According to HSEsol, columbite MgNb<sub>2</sub>O<sub>6</sub> has a cell volume per atom of 11.1 Å^3/atom. Experimentally, it has a volume of 11.31 Å³/atom (diffraction).
According to RPBE, ceria (CeO<sub>2</sub>) [Fm-3m] has an ε<sub>inf</sub> of 7.97. As measured, it has an electronic permittivity of 5.31 (fluorite).
According to BLYP, orthorhombic alpha-CuSCN has a formation enthalpy of 0.13 eV atom⁻¹.
At the HSEsol level, 9R-BaRuO<sub>3</sub> (remark: the highest of several in any direction) shows an ω<sub>LO</sub>(Γ) of 788 cm⁻¹.
According to r²SCAN0, BaMn<sub>2</sub>P<sub>2</sub> [I4/mmm] has an aggregate shear modulus of 32.4 GPa, an E (polycrystalline average) of 81.0 GPa, a ν<sub>iso</sub> of 0.249, an elastic modulus C<sub>11</sub> of 128 GPa, an elastic modulus C<sub>12</sub> of 13.5 GPa and an elastic modulus C<sub>13</sub> of 28.1 GPa.
At the vdW-DF-cx level, Ruddlesden-Popper Sr<sub>2</sub>TiO<sub>4</sub> shows a calculated VBM–CBM gap of 2.02 eV. Experimentally, it has a band gap of 3.5 eV (powder, UV-Vis against BaSO4).
At the RPBE level, Gd<sub>2</sub>CuO<sub>4</sub> [I4/mmm] shows a formation enthalpy of -2.44 eV atom⁻¹.
According to PBEsol, harmonic, on the crystal relaxed again in that, kyawthuite (BiSbO<sub>4</sub>) has an ω<sub>max</sub>(Γ) with LO-TO splitting of 734 cm⁻¹.